Simulation summary

compound, space group, theory, remark, E_form [eV atom⁻¹], measured
NbTlSe2Te2, #187, r2SCAN+D3(BJ), -, -0.15, -
B1 InN, -, DFT-LDA, -, -0.04, "InN (wurtzite, P63mc): formation enthalpy = -21 kJ/mol (298 K)"
NbTiPb2O6, #123, AM05, doubtful: it includes the strain energy of another functional's geometry, -2.22, -
Ga10NiGd2, #139, PBE+U, -, -0.38, -
MoNbSe4, Cmmm, SevenNet-l3i5 (machine-learned potential), -, -0.40, -
TiZr2O6, Immm, SevenNet-l3i5 (machine-learned potential), -, -3.08, -
SnRbCsF6, #156, DFT (PBE), -, -2.75, -
Hg3Cd3P4, #111, PET-OMat-S (machine-learned potential), -, 0.29, -
GeSn3O8, #143, MACE-MPA-0 (machine-learned potential), -, -1.53, -
YPrO2F2, #160, DFT (PBEsol), -, -3.82, -
TiSiS4, #3, DFT (PBE), -, -0.68, -
rhombohedral KNbO3, R3m, DFT (PBE), -, -2.52, "KNbO3 (orthorhombic perovskite, Amm2): formation enthalpy = -1336 kJ/mol (powder, 298 K, oxide melt solution calorimetry with thermochemical cycle)"